Ag3Sb (space group Pm-3m) / optB88-vdW / density of states within about 0.2 eV of the Fermi level: 0.303 states/eV per atom / mean Fermi velocity: 10.51 10⁵ m/s / shear modulus (Hill average): 20.11 GPa / Young's modulus (Hill average): 55.91 GPa / elastic constant C11: 105.5 GPa / elastic constant C12: 74.76 GPa
L10 FePt (space group P4/mmm) / PBE / density of states within about 0.2 eV of the Fermi level: 0.669 states/eV per atom / mean Fermi velocity: 5.058 10⁵ m/s / spin polarisation near the Fermi level: -41.16 % / largest spin moment on one atom: 2.923 μB [measured: ordered moment = 2.8 μB (for Fe, by neutron diffraction, on a bulk sample)]
Pt2Mo-type VNi2 (space group Immm), (010) in-plane biaxial strain of -1.5% / PBE / density of states within about 0.2 eV of the Fermi level: 0.822 states/eV per atom / mean Fermi velocity: 3.696 10⁵ m/s
HfTa (space group P4/mmm), at the lattice parameters of NbTa / PBE / density of states within about 0.2 eV of the Fermi level: 1.351 states/eV per atom
Au5FBr4 (space group I4/mmm) / PBEsol / density of states within about 0.2 eV of the Fermi level: 0.349 states/eV per atom
Ta3NbC4 (space group Cmmm), -3% uniaxial strain along [010], other dimensions held / PBE / density of states within about 0.2 eV of the Fermi level: 0.327 states/eV per atom / energy relative to the unstrained cell: 25.80 meV/atom / uniaxial stress, positive in tension: -26.00 GPa
Mo2Co (space group I4/mcm), on the lattice of Ta2Co / PBEsol / density of states within about 0.2 eV of the Fermi level: 1.191 states/eV per atom / Drude plasma energy (mean over directions): 3.638 eV / Drude plasma energy (along c): 3.941 eV / resistivity times mean free path, ρλ (mean over directions): 9.711 10⁻¹⁶ Ω m² / resistivity times mean free path, ρλ (in the basal plane): 10.70 10⁻¹⁶ Ω m² / resistivity times mean free path, ρλ (along c): 8.200 10⁻¹⁶ Ω m²
Zr2Te3 (space group R-3), uniaxially strained by +1.5% along [0001] / PBE / density of states within about 0.2 eV of the Fermi level: 0.474 states/eV per atom
PdNi3SiGe3 (space group Pm), applied [001]–[010] shear of +1.12% / PBE / density of states within about 0.2 eV of the Fermi level: 0.308 states/eV per atom
L12 Cu3Ag, +2% (001) biaxial strain, out-of-plane dimension fixed / LDA / density of states within about 0.2 eV of the Fermi level: 0.287 states/eV per atom
Mg4VN4 (space group P-43m), (001) in-plane biaxial strain of +1.2% / PBEsol / density of states within about 0.2 eV of the Fermi level: 0.327 states/eV per atom / spin polarisation near the Fermi level: 99.62 % / largest spin moment on one atom: 0.985 μB / energy relative to the unstrained cell: 2.859 meV/atom / mean in-plane stress, positive in tension: 3.216 GPa
MnFe3Pt2Pd2 (space group Pmmm) / PBE / density of states within about 0.2 eV of the Fermi level: 1.077 states/eV per atom / spin polarisation near the Fermi level: -41.72 % / largest spin moment on one atom: 3.194 μB